DFT results

MACE-MPA-0 (machine-learned potential) gives Ga8N3As4Sb (space group #156) (remark: without LO-TO splitting) an ω_max(Γ) of 498 1/cm. revPBE0 predicts that Al2Te3 (space group I41md) (+3.6% uniaxial strain along [110]) has a calculated band gap of 3.14 eV. As measured, unstrained Al2Te3 (phase not stated) has a band gap of 2.5 eV. GGA-PBEsol predicts that GaAl2Co4Mn (space group #47) has an average volume per atom of 11.3 Å^3/atom. GGA-PBEsol gives Mn2Fe5In (space group I4/mmm) a compression modulus of 180 GPa. HSE12s gives Pb3SnZn2Rh8Fe2 (space group #139) (remark: doubtful: the run may have ended in a false, metastable or unconverged electronic or spin state) a net magnetic moment μ of 0.56 μB/atom. HSE06 hybrid DFT gives AlZn2NO2 (space group #36) an electron band mass of 0.29 m₀. HSE06 hybrid DFT gives Ru6WTa5 (space group #71) an E_f of -0.50 eV atom⁻¹. r2SCAN meta-GGA predicts that cubic K2TeBr6 (space group #225) (-2% axial strain in the [001] direction) has a directionally averaged hole effective mass (harmonic mean) of 1.327 m₀, a strain-induced change in total energy of 0.573 meV atom⁻¹ and a uniaxial stress (+ tensile, − compressive) of -0.254 GPa. r2SCAN+rVV10 gives C2H6Hg (space group #14) (at 1.5 gigapascals) a directionally averaged hole effective mass (harmonic mean) of 1.585 m₀. PET-OMat-S (machine-learned potential) gives Rh3Ru4 (space group #139) a Hill shear modulus of 166.9 GPa, a Young's modulus (Voigt–Reuss–Hill average) of 415.8 GPa, an elastic stiffness constant C11 of 535.7 GPa, an elastic stiffness constant C12 of 82.43 GPa, an elastic stiffness constant C13 of 197.0 GPa and an elastic stiffness constant C33 of 428.8 GPa. r2SCAN+D3(BJ) predicts that Pt2TaS3Se3 (space group #156) has a N(E) within ~0.2 eV of E_F of 0.243 states/eV per atom. PET-OMat-S (machine-learned potential) predicts that GaNiPdMn (space group #119) (biaxially strained by +1% in the (001) plane) has an average volume per atom of 13.5 Å^3/atom. MACE-MPA-0 (machine-learned potential) predicts that PtPd3Y4 (space group #123) has an elastic stiffness constant C44 of 29.42 GPa, a ν (Hill average) of 0.342, a v_L (polycrystal) of 3.877 km s⁻¹, a v_t (polycrystal) of 1.899 km s⁻¹ and a θ_D from the mean sound velocity of 227.6 K. r2SCAN meta-GGA gives AlTlAgLiS4 (space group #82) an average volume per atom of 22.4 Å^3/atom. DFT-LDA gives ZrHfPb2O6 (space group #225) (at the lattice parameters of Pb2HfTiO6) a calculated band gap of 2.37 eV. HSE06 hybrid DFT predicts that V2CaO6 (space group #12) (biaxially strained by -1.2% in the (001) plane) has a calculated band gap of 4.51 eV. HISS predicts that IrTiGe (space group #62) has a N(E) within ~0.4 eV of E_F of 0.484 states/eV per atom. r2SCAN meta-GGA predicts that Co6W7 (space group #166) (biaxially strained by +2.4% in the (10-10) plane) has a perpendicular strain ε_⊥ along the (10-10) normal of -1.974 %. GGA-PBEsol predicts that CrCu2Ag2Te4 (space group #12) has an E_f of 0.01 eV atom⁻¹. r2SCAN+D3(BJ) gives C5H8F4N2O (space group #15) (biaxially strained by -0.75% in the (001) plane) (remark: doubtful) an electron band mass of 2.84 m₀. r2SCAN+D3(BJ) gives TiSHCl (space group R3m) a directionally averaged hole effective mass (harmonic mean) of 1.105 m₀ and an optical transition energy (median) of 4.423 eV. SevenNet-l3i5 (machine-learned potential) gives PdCo4Si5 (space group #83) an average volume per atom of 11.4 Å^3/atom. PET-OMat-S (machine-learned potential) predicts that Al6Fe5 (space group #71) has a Hill shear modulus of 69.72 GPa, a Young's modulus (Voigt–Reuss–Hill average) of 179.1 GPa, a ν (Hill average) of 0.284, a v_L (polycrystal) of 6.702 km s⁻¹, a v_t (polycrystal) of 3.679 km s⁻¹ and a θ_D from the mean sound velocity of 520.3 K. r2SCAN meta-GGA gives KF5 (space group #141) (remark: doubtful) a directionally averaged hole effective mass (harmonic mean) of 0.540 m₀. GGA-PBEsol predicts that NiLiO2 (space group #141) has an E_f of -1.37 eV atom⁻¹. When NiLiO2 (R-3m) is measured, the formation enthalpy is -593.2 kJ/mol (powder, 298 K, high-temperature oxide melt drop solution calorimetry). WC gives Hf3Sc2YC5N (space group #1) a N(E) within ~0.4 eV of E_F of 0.384 states/eV per atom. HSE06 hybrid DFT gives Pd2CaSrO6 (space group #38) (-1.6% axial strain in the [010] direction) a calculated band gap of 2.19 eV. HSE06 hybrid DFT gives InAlPt2Ta2 (space group #115) a lattice constant a of 4.322 Å, a c lattice constant of 6.128 Å, a density of 12.97 g/cm^3 and an average nearest-neighbor distance ⟨d_NN⟩ of 2.635 Å. DFT-LDA gives C2H8IN (space group #12) (at 3 gigapascals) (remark: doubtful) an electron band mass of 0.74 m₀. PBEsol+DMFT predicts that Rh2CrMg (space group #123) has a largest screened d-shell local moment in the paramagnetic phase of 2.810 μB and a largest equal-time local magnetic moment of any d shell of 3.238 μB. HSE06+D3 gives ScTeCl (space group #59) a calculated band gap of 1.22 eV. TASK gives Cu5Ta3 (space group #123) (biaxially strained by +0.8% in the (001) plane) a N(E) within ~0.2 eV of E_F of 0.796 states/eV per atom.